PBE predicts that GaAlZnSe4 [I-4] has a cell volume per atom of 25.0 Å³/atom.
PET-OMat-S (machine-learned potential) predicts that InAgRbCsCl6 [F-43m] has a cell volume per atom of 29.9 Å³/atom.
PBEsol predicts that Ti2VN3 [I4/mmm] has a cell volume per atom of 9.0 Å³/atom.
PET-OMat-S (machine-learned potential) gives Mg2Zn [P-62m] a cell volume per atom of 19.7 Å³/atom.
PBE gives HfZr3Au6In6 [I-42m] a cell volume per atom of 20.5 Å³/atom.
r2SCAN gives CuPt-ordered In0.5Ga0.5Sb a cell volume per atom of 32.0 Å³/atom.
PBE+D3(BJ) gives Sb4Se3SI4 [Pm] a cell volume per atom of 30.2 Å³/atom.
MACE-MPA-0+D3(BJ) (machine-learned potential) gives ordered Ga0.2Al0.8Sb [Imm2] a cell volume per atom of 28.9 Å³/atom.
PBEsol gives NiCu3 [Pm-3m] a cell volume per atom of 11.1 Å³/atom.
PET-OMat-S (machine-learned potential) predicts that ordered BeZn2S1.5Se1.5 [Cm] has a cell volume per atom of 19.7 Å³/atom.
r2SCAN gives ordered Ga0.8Al0.2Sb [Imm2] a cell volume per atom of 29.0 Å³/atom.
MACE-MPA-0 (machine-learned potential) gives MgBaLi2As2O8 [P-3] a cell volume per atom of 12.5 Å³/atom.
Stillinger-Weber (force field) gives Cd4Hg4TeS3Se4 [R3m] a cell volume per atom of 27.5 Å³/atom.
In the lab, SnMnNi2 (Fm-3m) shows a volume of 13.91 Å³/atom (diffraction). PBEsol predicts that Heusler SnMnNi2 has a cell volume per atom of 13.2 Å³/atom.
EAM (force field) gives L12 AuPd3 a cell volume per atom of 15.3 Å³/atom.
PET-OMAD-S (machine-learned potential) gives Ag2Li [P-3m1] a cell volume per atom of 16.0 Å³/atom.